First-principles data

## tetragonal Pt2Cu (I4/mmm)
r2SCAN+SOC results
enthalpy of formation: -0.11 eV per atom

## rhombohedral In2CrAlO6 (R3)
OFR2 results
enthalpy of formation: -2.13 eV per atom

## Pd4Pt4Sn (I4/mmm)
SevenNet-l3i5 (machine-learned potential) results
enthalpy of formation: -0.21 eV per atom

## monoclinic Mg2ZnN2 (C2/m)
rev-vdW-DF2 results
remark: doubtful: it includes the strain energy of another functional's geometry
enthalpy of formation: -0.52 eV per atom

## cubic Nb4GeSe8 (F-43m)
DFT (PBEsol) results
enthalpy of formation: -0.76 eV per atom

## monoclinic BaAl4O7 (C2/c)
DFT (PBEsol) results
enthalpy of formation: -3.07 eV per atom

## hexagonal KCoCl3 (P63/mmc)
DFT (r2SCAN) results
remark: doubtful: the run may have ended in a false, metastable or unconverged electronic or spin state
enthalpy of formation: -1.51 eV per atom

## monoclinic InCu3Au4Sn4 (C2/m)
rev-vdW-DF2 results
remark: doubtful: it includes the strain energy of another functional's geometry
enthalpy of formation: 0.01 eV per atom

## tetragonal Ca3ZnTa4N4O8 (P-42m)
DFT (r2SCAN) results
enthalpy of formation: -2.39 eV per atom

## Sn3PtS8 (R-3m)
MACE-MPA-0+D3(BJ) (machine-learned potential) results
enthalpy of formation: -0.53 eV per atom

## tetragonal Zr2Ag3 (I4/mmm)
r2SCAN+SOC results
remark: doubtful: it includes the strain energy of another functional's geometry
enthalpy of formation: -0.07 eV per atom

## tetragonal Mn2FePdNi2 (P4mm)
DFT (r2SCAN) results
enthalpy of formation: -0.23 eV per atom

## orthorhombic barium chromate (BaCrO4) (Cmcm)
hybrid DFT (HSE06) results
enthalpy of formation: -2.25 eV per atom
experimental value: BaCrO4 (Pnma): formation enthalpy -1428 kJ/mol (298 K)

## hexagonal YTlSeTe (P-6m2)
DFT (PBEsol) results
enthalpy of formation: -1.19 eV per atom

## AlGa5P2As4 (C2/m)
hybrid DFT (HSE06) results
enthalpy of formation: -0.06 eV per atom

## orthorhombic Ag5Cu (Amm2)
hybrid DFT (HSE06) results
enthalpy of formation: 0.05 eV per atom

## Cs2CaSe2 (Ibam)
PET-OMAD-S (machine-learned potential) results
enthalpy of formation: -1.43 eV per atom

## tetragonal silver zinc phosphate (AgZnPO4) (I-4)
DFT (LDA) results
remark: doubtful: it includes the strain energy of another functional's geometry
enthalpy of formation: -1.76 eV per atom

## monoclinic ordered In0.6Ga0.4Sb0.2As0.8 (Cm)
MACE-MPA-0+D3(BJ) (machine-learned potential) results
enthalpy of formation: -0.17 eV per atom

## Cu7GaSi2 (I4/mmm)
hybrid DFT (HSE06) results
remark: doubtful: it includes the strain energy of another functional's geometry
enthalpy of formation: 0.01 eV per atom

## orthorhombic MgZrCo (Cmcm)
vdW-DF-cx results
enthalpy of formation: -0.21 eV per atom

## monoclinic InGa2Se3 (C2/m)
PET-OMAD-S+D3(BJ) (machine-learned potential) results
enthalpy of formation: -0.46 eV per atom

## tetragonal MnCo3Al4 (P4/mmm)
PET-OMat-S (machine-learned potential) results
enthalpy of formation: -0.53 eV per atom

## hexagonal ScCo2 (P63/mmc)
hybrid DFT (HSE06) results
remark: doubtful: it includes the strain energy of another functional's geometry
enthalpy of formation: -0.31 eV per atom
experimental value: ScCo2 (Fd-3m): formation enthalpy -97.49 kJ/mol (powder, direct synthesis calorimetry)